Simulation summary

tetragonal ThAsSe in P4/nmm
functional: r2SCAN
calculated band gap: 0.00 eV
measured: band gap 0 eV (metallic, no gap)

Ti3CAs in Cmcm
functional: r2SCAN
calculated band gap: 0.00 eV

orthorhombic In3GeO6 in Cmc21
functional: HSE06
calculated band gap: 0.00 eV

double perovskite NaLa2OsO6
functional: r2SCAN
calculated band gap: 1.36 eV

trigonal ordered In0.5Al0.5S in P3m1
functional: HSE06
calculated band gap: 1.38 eV

monoclinic SrTaF7 in P21/m
functional: r²SCAN0
calculated band gap: 9.23 eV

orthorhombic La2Pd2Al in Immm
functional: r2SCAN
calculated band gap: 0.00 eV

hexagonal TlSc4S3 in P63/mmc
functional: r2SCAN
calculated band gap: 0.00 eV

monoclinic Ag2ZnSiTeSe3 in Cm
functional: DD-RSH-CAM with spin-orbit coupling
calculated band gap: 1.41 eV

BeZnSi2P4 in I-42m
functional: HSE06
calculated band gap: 1.55 eV

rhombohedral Ba2BiNbO6 in R-3
functional: HSE06+D3
calculated band gap: 3.07 eV
measured: Ba2BiNbO6 (double perovskite, R-3): band gap 2.8 eV (film, 300 K, UV-vis-NIR absorption)

orthopyroxene magnesium metagermanate
functional: HSE06
calculated band gap: 5.03 eV
measured: optical gap 5.68 eV (polycrystal, 295 K, diffuse reflectance)